First-principles data

| crystal | symmetry | system | method | remark | electron affinity [eV] | experiment |
|---|---|---|---|---|---|---|
| AlSiO3 | P-31m | (10-10) surface, 8.2 Å film | PBEsol | - | 2.26 | - |
| (001) ZnCaP surface | C2/m | film thickness 12.5 Å | PBEsol | - | 2.17 | - |
| (100) NaIO3 surface | Pnma | film thickness 9.6 Å | SCAN+rVV10 | - | 3.24 | - |
| (11-20) Al3GaN2P2 surface | P3m1 | film thickness 8.7 Å | r²SCAN | - | 3.91 | - |
| (100) MnTiO4 surface | I-4m2 | film thickness 3.7 Å | PBEsol | - | 5.59 | - |
| (110) GaCaI3 surface | C2/m | film thickness 12.9 Å | TASK | - | 1.82 | - |
| (010) Bi3ScO6 surface | P21/c | film thickness 12.3 Å | HSE06 | doubtful: the cell may not be fully relaxed | 2.75 | - |
| (010) CdMgS2 surface | Pmmn | film thickness 7.9 Å | SCAN+rVV10 | - | 3.98 | - |
| (100) CoSrNa2O4 surface | I-4 | film thickness 11.4 Å | HISS | - | 3.95 | - |
| (010) CsBC2F8 surface | P21/m | film thickness 7.5 Å | N12 | - | 1.39 | - |
| MoWS4 | - | 2D sheet | r²SCAN | - | 4.25 | - |
| (110) SnGe3 surface | I-42d | slab thickness 10.4 Å, H-passivated | PBEsol | - | 3.82 | - |
| (110) In2Cs2As2O surface | C2/m | film thickness 12.1 Å | SCAN | - | 2.21 | - |
| TaVO5 | P4/n | (100) surface, 6.8 Å film | MS1 | - | 4.96 | - |
| (010) Cd4MgSe5 surface | Cm | film thickness 8.6 Å | HSE12s | - | 3.95 | - |
| CaCl2 | - | (101)-oriented slab, roughly 14 Å in thickness, outermost Cl sites occupied by I | PBEsol | - | 2.66 | - |
| MoW3S4Te4 | - | Se at the S position (site 2 of 2) in a sheet, 1-in-12 replacement | r2SCAN+D3(BJ) | - | 3.86 | - |
| (010) Ga3In2AsSb4 surface | Imm2 | film thickness 4.4 Å | HSE06 | - | 3.95 | - |
| MgO2 | Pa-3 | (110) surface, 6.8 Å film | PBEsol | - | 2.67 | - |
| Mg2ZnN2 | I4/mmm | (110) surface, 8.8 Å film | PBEsol | - | 3.50 | - |
| (100) HfGeO4 surface | P4/nbm | film thickness 10.2 Å | TASK | - | 2.48 | - |
| (110) NiK2F6 surface | Fm-3m | film thickness 5.7 Å | r²SCAN | - | 5.94 | - |
| ZnO | R3m | (11-20) surface, 4.8 Å film | r2SCAN+D3(BJ)-ATM | - | 4.09 | ZnO (P63mc): electron affinity 4.38 eV ((11-20) face) |
| (010) TaYbO4 surface | P2/c | film thickness 16.0 Å | HSE06 | 4f levels left out | 3.13 | - |
| (101) MnTl2Cl2Br4 surface | I4/mmm | film thickness 11.4 Å | r2SCAN+rVV10 | - | 6.02 | - |
| CdAt2 | P-3m1 | sheet, 1 layer | PBEsol | - | 3.90 | - |
| Pd2GeO6 | - | N at the O position (next to 2 Ge and 1 Pd) in a sheet, 1-in-30 replacement | HISS | doubtful | 5.82 | - |
| (100) Bi2RbBr7 surface | P-1 | film thickness 14.7 Å | HSE06 | - | 3.94 | - |
| KAuSe | Cmcm | (010) surface, 16.3 Å film | WC | - | 2.48 | - |
| BaHfSe3 | Cmcm | (001) surface, 10.4 Å film | r²SCAN | - | 3.35 | - |
| (001) AuCsSe2S surface | C2/c | film thickness 7.0 Å | r2SCAN+D3(BJ)+SOC | - | 3.06 | - |
| (11-20) PbTe surface | P63/mmc | film thickness 11.2 Å | r²SCAN | - | 4.28 | PbTe (Fm-3m): electron affinity 4.6 eV (photoemission) |